Simulation summary

Task: estimate the r2SCAN result for Ta5Al3C [P63/mcm].
Answer: bulk modulus 198 GPa

Q: What does r2SCAN give for orthorhombic MoZr2Ge6 [C222]?
A: The bulk modulus is 135 GPa.

Q: What does r2SCAN give for LaYO3 [P21/m]?
A: The bulk modulus is 86 GPa.

Task: estimate the r2SCAN+rVV10 result for tetragonal BiYTe [I4/mmm].
Answer: bulk modulus 63 GPa

Q: What does r2SCAN give for monoclinic SnIn3Pt2Ba2 [Cm]?
A: The bulk modulus is 54 GPa.

Task: estimate the r2SCAN result for monoclinic ZrCa2Si4O12 [P2_1/m].
Answer: bulk modulus 92 GPa

Q: What does r2SCAN give for rhombohedral PdIr2Y4 [R-3m]?
A: The bulk modulus is 102 GPa.

Q: What does r2SCAN give for tetragonal AgLa2 [P4/mmm]?
A: The bulk modulus is 36 GPa.

Q: What does r2SCAN give for TiTa6Nb5 [Immm]?
A: The bulk modulus is 183 GPa.

Q: What does r2SCAN give for triclinic WMn2Se4 [P1]?
A: The bulk modulus is 34 GPa.

Task: estimate the r2SCAN+rVV10 result for monoclinic Bi2Te2Se [P2_1/m].
Answer: bulk modulus 35 GPa
In experiments on Bi2Te2Se (alloy, R-3m), the bulk modulus is 38.3 GPa (synchrotron powder diffraction).

Q: What does r2SCAN give for orthorhombic Ir2RhY3 [Cmmm]?
A: The bulk modulus is 130 GPa.

Task: estimate the r2SCAN result for YMn2Ga2C [P4/mmm].
Answer: bulk modulus 115 GPa

Task: estimate the r2SCAN result for tetragonal InZn4Au3La2 [P-4m2].
Answer: bulk modulus 89 GPa

Task: estimate the r2SCAN result for monoclinic Sn4Rh2Ba3 [C2/m].
Answer: bulk modulus 44 GPa

Q: What does r2SCAN give for UO3 [P212121]?
A: The bulk modulus is 88 GPa.

Q: What does r2SCAN give for tetragonal Rh9Cr2V [P4/mmm]?
A: The bulk modulus is 241 GPa.

Task: estimate the r2SCAN result for monoclinic Ga3Ir2Y2 [C2/m].
Answer: bulk modulus 118 GPa

Q: What does r2SCAN+U give for rhombohedral Mn5Sr6O15 [R32]?
A: The bulk modulus is 111 GPa.

Task: estimate the r2SCAN result for Ti4ZnC2 [Cmcm].
Answer: bulk modulus 174 GPa

Task: estimate the r2SCAN result for tetragonal Fe2VTa [P4/mmm].
Answer: bulk modulus 144 GPa

Q: What does r2SCAN+rVV10 give for C5H9NO2PbS [P21]?
A: The bulk modulus is 21 GPa.

Task: estimate the r2SCAN result for tetragonal Sr5GeSi2 [I4/mcm].
Answer: bulk modulus 33 GPa

Q: What does r2SCAN+rVV10 give for triclinic C12H10Cu3N36O2 [P-1]?
A: The bulk modulus is 42 GPa.